DFT (PBEsol) predicts that C substituting for Ge in SiGe (space group Imm2) (under -1.2% of biaxial strain in the (110) plane, 1 in 16) has a calculated widest gap near the Fermi level of 0.293 eV and a calculated gap between filled and empty levels of 0.293 eV. Experiment gives Si0.5Ge0.5 (alloy, amorphous) an optical gap of 1.45 eV (film, hydrogenated a-Si,Ge:H, about 50 at.% Ge, glow discharge, Tauc plot).
PBEsol+D3(BJ) gives Ag_{Ca} in CaSrF₄ (space group R3̄m) (under -1.5% of biaxial strain in the (0001) plane ({111} on the underlying cubic axes), 1 in 4) a calculated widest gap near the Fermi level of 4.923 eV and a calculated gap between filled and empty levels of 0.312 eV.
PBE+D3 gives Zn_{Li} in AuLiS (space group Fddd) (1 in 8) a calculated widest gap near the Fermi level of 1.372 eV and a calculated gap between filled and empty levels of 0.000 eV.
optB88-vdW gives Vac_{S}× in Sn₂SeS₃ (space group P3̄m1) (36-atom cell) a calculated widest gap near the Fermi level of 0.426 eV and a calculated gap between filled and empty levels of 0.426 eV.
DFT-LDA gives Ge_{P} in aluminum thiophosphate (space group I4̄) (20% Ge) (remark: doubtful: the moment doesn't fit the electron count, so bands are partly filled on this k-mesh) a calculated widest gap near the Fermi level of 2.193 eV and a calculated gap between filled and empty levels of 0.000 eV.
HSE06@PBE predicts that Vac_{O}× (next to 1 Mg and 2 Si) in ZnMgSi₂O₆ (space group R3) (40-atom cell) has a calculated widest gap near the Fermi level of 4.062 eV and a calculated gap between filled and empty levels of 4.062 eV.
DFT (PBEsol) predicts that Al_{Ga}× (site 3 of 3) in AlGa₃P₄ (space group P3m1) (32-atom cell) has a calculated widest gap near the Fermi level of 1.389 eV and a calculated gap between filled and empty levels of 1.389 eV.
HSE06 hybrid DFT gives Sb_{Ti} in dolomite-type BaB₂TiO₆ (1 in 4) a calculated widest gap near the Fermi level of 2.853 eV, a calculated gap between filled and empty levels of 0.985 eV, a net spin moment of the cell of 0.998 μB and a largest spin moment on one atom of 0.322 μB.
HSE06@PBE predicts that Sb_{Mg} in ZnMgSiO₄ (space group Imma) (1 in 4) (remark: doubtful) has a calculated widest gap near the Fermi level of 1.308 eV.
DFT (PBEsol) gives a neutral Sc vacancy (site 2 of 2) in Sc2PbSnO6 (space group R3) (30-atom cell) a calculated widest gap near the Fermi level of 1.166 eV and a calculated gap between filled and empty levels of 0.000 eV.
PBE0@PBE gives In_{Ga}× in GaIn₃Se₄ (space group P3m1) (32-atom cell) a calculated widest gap near the Fermi level of 1.707 eV and a calculated gap between filled and empty levels of 1.707 eV.
DFT-LDA gives Sr₂BaP₂O₈ (space group R3̄m) a calculated widest gap near the Fermi level of 5.077 eV and a calculated gap between filled and empty levels of 5.077 eV.
HSE06 hybrid DFT predicts that Ge_{Si} in magnesium silicide (space group Fm3̄m) (1 in 8) has a calculated widest gap near the Fermi level of 0.516 eV and a calculated gap between filled and empty levels of 0.516 eV. Measurements on undoped Mg2Si (Fm-3m) find a band gap of 0.77 eV (extrapolated to 0 K).
mBJ gives P_{Se} (next to 3 W) in MoWSe₂Te₂ (space group Imm2) (12.5% P) a calculated widest gap near the Fermi level of 0.313 eV and a calculated gap between filled and empty levels of 0.000 eV.
r2SCAN meta-GGA predicts that Zr_{Si}× (site 2 of 2) in ZrSnGe₂Si₂N₈ (space group Pm) (28-atom cell) has a calculated widest gap near the Fermi level of 2.316 eV and a calculated gap between filled and empty levels of 2.316 eV.
DFT (PBE) predicts that Liᵢ× in ZrHfGe₂O₈ (space group I4̄) (24-atom cell) has a calculated widest gap near the Fermi level of 4.160 eV and a calculated gap between filled and empty levels of 0.000 eV.
DFT (PBEsol) predicts that ZnCdGe2P4 (space group I-4) has a calculated widest gap near the Fermi level of 0.995 eV and a calculated gap between filled and empty levels of 0.995 eV.
SCAN gives Ti substituting for Sc (site 1 of 2) in Sc3In2N5 (space group C2/m) (1 in 9) a calculated widest gap near the Fermi level of 1.610 eV and a calculated gap between filled and empty levels of 0.000 eV.
r²SCAN0 gives diamond-cubic Ge (space group Fd-3m) a calculated widest gap near the Fermi level of 1.327 eV and a calculated gap between filled and empty levels of 1.327 eV.
WC gives As_{Te} (next to 1 Cd and 3 Zn) in Zn₂CdTe₃ (space group P3m1) (16.7% As) (remark: doubtful) a calculated widest gap near the Fermi level of 0.254 eV.
PBE0@PBE gives Vac_{In}× in Al₂GaInN₄ (space group P4̄2m) (32-atom cell) (remark: doubtful) a calculated widest gap near the Fermi level of 1.640 eV and a calculated gap between filled and empty levels of 1.640 eV.
HSEsol gives Ca_{Li} in CoSr₂LiN₂ (space group P4₂/mnm) (1 in 4) (remark: doubtful: the moment doesn't fit the electron count, so bands are partly filled on this k-mesh) a calculated widest gap near the Fermi level of 1.680 eV, a calculated gap between filled and empty levels of 0.000 eV, a net spin moment of the cell of 8.25 μB and a largest spin moment on one atom of 1.846 μB.
PBE+D3 predicts that Ga₄TeSe₂S (space group P3m1) has a calculated widest gap near the Fermi level of 0.407 eV and a calculated gap between filled and empty levels of 0.407 eV.
PBEsol+D3 predicts that Zn_{Al} in AlGaPSb (space group R3m) (1 in 7) has a calculated widest gap near the Fermi level of 0.292 eV and a calculated gap between filled and empty levels of 0.000 eV.
HSE06@PBE predicts that SiGe₃S₈ (space group C2) has a calculated widest gap near the Fermi level of 2.568 eV and a calculated gap between filled and empty levels of 2.568 eV.
PBEsol0 predicts that CuPt-ordered AlInP₂ has a calculated widest gap near the Fermi level of 2.640 eV and a calculated gap between filled and empty levels of 2.640 eV. As measured, Al0.5In0.5P (alloy, F-43m) has a smallest direct gap of 2.61 eV (film, 6e+17 carriers per cm³, p-type cladding layer in laser structure, photoreflectance).
DFT-LDA predicts that Ge_{P} in B3 aluminum phosphide (1 in 16) has a calculated widest gap near the Fermi level of 1.069 eV and a calculated gap between filled and empty levels of 0.000 eV. Measurements on undoped AlP (F-43m) find a band gap of 2.4 eV (300 K).
revPBE predicts that Zn₄MgO₅ (space group Cm) has a calculated widest gap near the Fermi level of 1.198 eV and a calculated gap between filled and empty levels of 1.198 eV. Measurements on Zn0.8Mg0.2O (alloy, wurtzite, P63mc) find an optical gap of 3.75 eV (film, 300 K, nominal composition, Mg fraction 0.1725 by EDX, Tauc plot of absorption).
DFT (PBEsol) predicts that Vac_{Nb}× in Li₂SbNbO₆ (space group R3) (40-atom cell) has a calculated widest gap near the Fermi level of 2.069 eV and a calculated gap between filled and empty levels of 0.195 eV.
r2SCAN meta-GGA predicts that a neutral Ge vacancy in Mg2GeSiO6 (space group R3) (40-atom cell) has a calculated widest gap near the Fermi level of 3.766 eV and a calculated gap between filled and empty levels of 0.000 eV.
HSE06 hybrid DFT predicts that Br_{S} (site 1 of 3) in a sheet of Pt₄SeS₇ (1 in 21) has a calculated widest gap near the Fermi level of 1.721 eV, a calculated gap between filled and empty levels of 0.182 eV and a largest spin moment on one atom of 0.146 μB.
B3LYP predicts that MgCdSSe (space group P3m1) has a calculated widest gap near the Fermi level of 3.225 eV and a calculated gap between filled and empty levels of 3.225 eV.